- cubic TiHfC in F-43m, dilute O dopant: r2SCAN ΔH_sol(O on C site) -5.47 eV, enthalpy of solution of O substituting for C at the solubility limit 0.72 eV, O_C defect relaxation volume ΔV_rel -2.5 Å3
- Y3HfZn10 in Immm: r2SCAN ΔH_f -0.35 eV per atom
- tetragonal Bi2Pb2Ni in P4bm: r2SCAN calculated bandgap energy 0.00 eV
- Ti8Re2Os7Si2 in I4/mmm, element: Si: r2SCAN surface energy of the most stable facet and termination 2.32 J/m^2, work function Φ for the most stable facet and termination 3.04 eV, exposed Si fraction on the most stable surface (top view) 41 %
- orthorhombic YLu2C in Immm: r²SCAN+D4 volume 23.7 Å^3/atom
- YNi2Si2 in I4/mmm: r2SCAN magnetic moment per atom 0.00 μB/atom
- orthorhombic GeS in Pnma, interstitial H: the study of a defect (r²SCAN+rVV10, against HSE06's band edges) mid-gap defect formation energy in the most favourable chemical-potential limit 1.34 eV
- Mg2CdS3 in Cmc21: r2SCAN modulus of rigidity 19 GPa, modulus of elasticity in tension 53 GPa
- (001)-oriented triclinic RhSc7Bi8Sr16O48 surface in P-1: r2SCAN (remark: may be polar) surface formation energy 1.19 J/m^2
- hexagonal Ru3W in P6_3/mmc: r2SCAN calculated bandgap energy 0.00 eV
- tetragonal GaNiSi in P4/nmm: r2SCAN ΔH_f -0.38 eV per atom
- rhombohedral Tb4Ba3O9 in R32: HSE06 (remark: 4f levels left out) calculated minimum direct energy gap 4.69 eV
- monoclinic Li2Ba4O10 in P2_1/c: r2SCAN ΔH_f -1.90 eV per atom
- triclinic Ta11BiY4O36 in P-1: r²SCANh calculated fundamental gap including spin–orbit effects 3.45 eV, ρ 8.06 g cm⁻³, ΔE vs. competing phases 28 meV per atom
- CuBe2GaSe4 in I-4, (103) surface: r2SCAN surface formation energy 0.59 J/m^2
- hexagonal Co4YB in P6/mmm: r2SCAN volume 12.3 Å^3/atom [experimental value: volume = 12.54 Å³/atom (diffraction)]